zinc blende mercury(II) telluride, at 2 GPa by DFT-r2SCAN → mean atomic volume 34.0 A^3/atom [measured: HgTe (F-43m) at ambient pressure: volume = 33.70 Å³/atom (diffraction)]